DFT results

Au$_{2}$BiSbSe$_{4}$ (Cc, monoclinic) was studied in DFT-PBE, where its volumetric mass density equals 6.726 g/cm³, its average nearest-neighbor distance equals 2.544 angstrom, its cell parameter a equals 18.04 angstrom, its cell parameter along the b axis equals 4.698 angstrom, its length of lattice vector c equals 12.21 angstrom and its cell angle beta (conventional cell) equals 96.64 degrees.
Co$_{6}$FeMn (P4/mmm, tetragonal) was studied in DFT-PBE, where its volumetric mass density equals 8.684 g/cm³, its average nearest-neighbor distance equals 2.498 angstrom, its cell parameter a equals 5.010 angstrom, its length of lattice vector c equals 3.538 angstrom and its mean Co-site bond distance (CN = 12) equals 2.504 angstrom.
AlCo$_{4}$Fe$_{2}$Ge (P4/nmm, tetragonal) was studied in DFT-PBE, where its volumetric mass density equals 7.933 g/cm³, its average nearest-neighbor distance equals 2.465 angstrom, its cell parameter a equals 4.047 angstrom, its length of lattice vector c equals 11.43 angstrom and its mean Al-site bond distance (CN = 8) equals 2.480 angstrom.
Pb3ZrHf2O9 (Pm) was studied in DFT-PBE, where its volumetric mass density equals 9.139 g/cm³, its average nearest-neighbor distance equals 2.124 angstrom, its cell parameter a equals 5.906 angstrom, its cell parameter along the b axis equals 4.148 angstrom, its length of lattice vector c equals 9.471 angstrom and its cell angle beta (conventional cell) equals 108.1 degrees.
Within DFT-PBEsol, SnSiC2 (R3m) is found to have a volumetric mass density of 5.433 g/cm³, an average nearest-neighbor distance of 1.950 angstrom, a cell parameter a of 3.322 angstrom, a length of lattice vector c of 16.38 angstrom and a mean Sn-site bond distance (CN = 4) of 2.122 angstrom.
Within DFT-PBEsol, K$_{2}$O$_{4}$PbPd (I$\bar{4}$m2, tetragonal) is found to have a volumetric mass density of 6.385 g/cm³, an average nearest-neighbor distance of 2.173 angstrom, a cell parameter a of 4.962 angstrom, a length of lattice vector c of 9.629 angstrom and a mean K-site bond distance (CN = 4) of 2.506 angstrom.
In experiments on HfN (cubic, Fm-3m), the density is 13.94 g/cm³ (theoretical (X-ray) density). Within DFT-PBE, HfN (P6$_{3}$/mmc, hexagonal) is found to have a volumetric mass density of 13.68 g/cm³, a cell parameter a of 3.150 angstrom and a mean Hf-site bond distance (CN = 6) of 2.271 angstrom.
Within DFT-PBE, AlN$_{3}$Sc$_{2}$ (Immm, orthorhombic) is found to have a volumetric mass density of 4.147 g/cm³, an average nearest-neighbor distance of 2.141 angstrom, a cell parameter a of 3.085 angstrom, a cell parameter along the b axis of 4.466 angstrom, a length of lattice vector c of 9.236 angstrom and a mean Al-site bond distance (CN = 6) of 2.149 angstrom.
Within DFT (r2SCAN), Al$_{2}$HfO$_{6}$Pb (I$\bar{4}$2m, tetragonal) is found to have a volumetric mass density of 8.645 g/cm³, an average nearest-neighbor distance of 1.991 angstrom, a cell parameter a of 5.225 angstrom, a length of lattice vector c of 7.538 angstrom and a mean Pb-site bond distance (CN = 12) of 2.668 angstrom.
In the lab, S (rhombic α, Fddd) shows a density of 2.07 g/cm³ (293 K). S (P3$_{1}$21, trigonal) was studied in DFT-PBE, where its volumetric mass density equals 1.647 g/cm³, its average nearest-neighbor distance equals 2.081 angstrom, its cell parameter a equals 5.031 angstrom, its length of lattice vector c equals 4.422 angstrom and its mean S-site bond distance (CN = 2) equals 2.081 angstrom.
Hf$_{3}$NbO$_{8}$ (P$\bar{4}$m2, tetragonal) was studied in DFT-PBEsol, where its volumetric mass density equals 9.813 g/cm³, its average nearest-neighbor distance equals 2.052 angstrom, its cell parameter a equals 3.548 angstrom, its length of lattice vector c equals 10.17 angstrom and its mean Nb-site bond distance (CN = 4) equals 2.037 angstrom.
Experiment gives CuO4Sm2 (I4/mmm) a = 3.915, c = 11.972 Å (295 K, X-ray powder diffraction). T′-CuO$_{4}$Sm$_{2}$ (I4/mmm, tetragonal) was studied in DFT-PBEsol, where its volumetric mass density equals 8.085 g/cm³, its average nearest-neighbor distance equals 2.134 angstrom, its cell parameter a equals 3.869 angstrom, its length of lattice vector c equals 11.75 angstrom and its mean Sm-site bond distance (CN = 8) equals 2.438 angstrom.
Experimentally, O8P2Sr3 (R-3m) has a density of 4.53 g/cm³ (trigonal) and a = 5.378, c = 19.754 Å (diffraction). Within DFT-PBEsol, palmierite-type O$_{8}$P$_{2}$Sr$_{3}$ is found to have a volumetric mass density of 4.584 g/cm³, an average nearest-neighbor distance of 1.760 angstrom, a cell parameter a of 5.367 angstrom, a length of lattice vector c of 19.73 angstrom and a mean P-site bond distance (CN = 4) of 1.552 angstrom.
Within DFT-PBE, RuS$_{4}$Ta (P2$_{1}$/c, monoclinic) is found to have a volumetric mass density of 6.694 g/cm³, an average nearest-neighbor distance of 2.386 angstrom, a cell parameter a of 5.954 angstrom, a cell parameter along the b axis of 5.822 angstrom, a length of lattice vector c of 5.872 angstrom and a cell angle beta (conventional cell) of 90.66 degrees.
Measurements on CsF (NaCl structure, Fm-3m) find a density of 4.627 g/cm³. CsF (F-43m) was studied in DFT-PBEsol, where its volumetric mass density equals 3.664 g/cm³, its average nearest-neighbor distance equals 2.817 angstrom, its cell parameter a equals 6.506 angstrom and its min. NN distance for Cs equals 2.817 angstrom.
Experiment gives unstrained NTi (Fm-3m) a density of 5.39 g/cm³. rock-salt NTi (+1% biaxial strain in the (001) plane) was studied in DFT-PBE, where its volumetric mass density equals 5.265 g/cm³, its average nearest-neighbor distance equals 2.117 angstrom, its minimum distance from N to its nearest neighbors equals 2.117 angstrom, its longest N bond length in the first coordination shell equals 2.147 angstrom and its relative change in the (001) interplanar spacing equals -0.392 %.
Se$_{2}$V (Pa$\bar{3}$, cubic) was studied in PBE+D3(BJ), where its volumetric mass density equals 5.975 g/cm³, its average nearest-neighbor distance equals 2.511 angstrom, its cell parameter a equals 6.147 angstrom and its min. NN distance for V equals 2.565 angstrom.
Within DFT-PBEsol, LaPbTi (P6$_{3}$/mmc, hexagonal) is found to have a volumetric mass density of 8.932 g/cm³, an average nearest-neighbor distance of 3.047 angstrom, a cell parameter a of 5.101 angstrom, a length of lattice vector c of 6.500 angstrom and a mean Ti-site bond distance (CN = 3) of 2.945 angstrom.
Pb4Al2TaNbO12 (I4/mmm) was studied in DFT-PBE, where its volumetric mass density equals 8.922 g/cm³, its average nearest-neighbor distance equals 2.107 angstrom, its cell parameter a equals 5.636 angstrom and its mean Pb-site bond distance (CN = 12) equals 2.818 angstrom.
Within DFT-PBEsol, In2GaAlS6 (Cm) is found to have a volumetric mass density of 3.954 g/cm³, an average nearest-neighbor distance of 2.382 angstrom, a cell parameter a of 13.06 angstrom, a cell parameter along the b axis of 3.654 angstrom, a length of lattice vector c of 10.01 angstrom and a cell angle beta (conventional cell) of 114.1 degrees.
Within DFT-PBEsol, tetragonal BaCaZr2O6 (barium calcium zirconium oxide) (P4/mmm) is found to have a volumetric mass density of 5.331 g/cm³, an average nearest-neighbor distance of 2.227 angstrom, a cell parameter a of 4.141 angstrom, a length of lattice vector c of 8.278 angstrom and a min. NN distance for Zr of 2.027 angstrom.
AgCl$_{2}$K (Cm, monoclinic) was studied in DFT-PBEsol, where its volumetric mass density equals 2.843 g/cm³, its average nearest-neighbor distance equals 2.642 angstrom, its cell parameter a equals 7.617 angstrom, its cell parameter along the b axis equals 4.399 angstrom, its length of lattice vector c equals 7.995 angstrom and its cell angle beta (conventional cell) equals 108.2 degrees.
Measurements on AlSb (F-43m) find a density of 4.26 g/cm³ (cubic, 298 K) and a = 6.136 Å (sphalerite, 298 K). AlSb (F-43m) was studied in DFT-PBEsol, where its volumetric mass density equals 4.242 g/cm³, its average nearest-neighbor distance equals 2.664 angstrom, its cell parameter a equals 6.152 angstrom and its mean Al-site bond distance (CN = 4) equals 2.664 angstrom.
Within rev-vdW-DF2, Ni$_{4}$SeTe$_{3}$ (P4mm, tetragonal) is found to have a volumetric mass density of 7.388 g/cm³, an average nearest-neighbor distance of 2.465 angstrom, a cell parameter a of 3.675 angstrom, a length of lattice vector c of 11.59 angstrom and a mean Ni-site bond distance (CN = 8) of 2.543 angstrom.
Cd$_{3}$S$_{4}$Zn (Cmmm, orthorhombic) was studied in DFT-PBEsol, where its volumetric mass density equals 5.841 g/cm³, its average nearest-neighbor distance equals 2.539 angstrom, its cell parameter a equals 7.542 angstrom, its cell parameter along the b axis equals 10.60 angstrom, its length of lattice vector c equals 3.777 angstrom and its average S-site bond length (first coordination sphere) equals 2.620 angstrom.
Ga$_{2}$NSb (P$\bar{4}$m2, tetragonal) was studied in DFT-PBEsol, where its volumetric mass density equals 6.107 g/cm³, its average nearest-neighbor distance equals 2.190 angstrom, its cell parameter a equals 3.623 angstrom, its length of lattice vector c equals 5.699 angstrom and its mean N-site bond distance (CN = 4) equals 2.044 angstrom.
AlInPt (F$\bar{4}$3m, cubic) (+2.4% biaxial strain in the (001) plane) was studied in DFT-PBEsol, where its volumetric mass density equals 9.413 g/cm³, its average nearest-neighbor distance equals 2.684 angstrom, its minimum distance from Pt to its nearest neighbors equals 2.684 angstrom, its longest Pt bond length in the first coordination shell equals 2.684 angstrom and its relative change in the (001) interplanar spacing equals -2.852 %.
Al$_{2}$BaO$_{6}$Sn (P4/mmm, tetragonal) was studied in DFT-PBEsol, where its volumetric mass density equals 6.278 g/cm³, its average nearest-neighbor distance equals 2.012 angstrom, its cell parameter a equals 3.809 angstrom, its length of lattice vector c equals 7.400 angstrom and its mean Sn-site bond distance (CN = 12) equals 2.564 angstrom.
InGa2AlSe6 (R3) was studied in DFT-PBEsol, where its volumetric mass density equals 5.687 g/cm³, its average nearest-neighbor distance equals 2.541 angstrom, its cell parameter a equals 6.566 angstrom, its length of lattice vector c equals 17.72 angstrom and its average Se-site bond length (first coordination sphere) equals 2.601 angstrom.
In the lab, Pt7Li (Fm-3m) shows a = 7.725 Å (diffraction). Pt7Li (Fm-3m) was studied in DFT-PBEsol, where its volumetric mass density equals 19.56 g/cm³, its average nearest-neighbor distance equals 2.741 angstrom, its cell parameter a equals 7.753 angstrom and its mean Li-site bond distance (CN = 12) equals 2.741 angstrom.
Within DFT-PBEsol, WAl3 (I4/mmm) is found to have a volumetric mass density of 7.373 g/cm³, an average nearest-neighbor distance of 2.695 angstrom, a cell parameter a of 3.812 angstrom, a length of lattice vector c of 8.209 angstrom and a mean W-site bond distance (CN = 12) of 2.766 angstrom.
Within DFT-PBEsol, Zn3CTe (P3m1) is found to have a volumetric mass density of 6.869 g/cm³, an average nearest-neighbor distance of 2.262 angstrom, a cell parameter a of 3.714 angstrom, a length of lattice vector c of 6.795 angstrom and a mean Te-site bond distance (CN = 3) of 2.663 angstrom.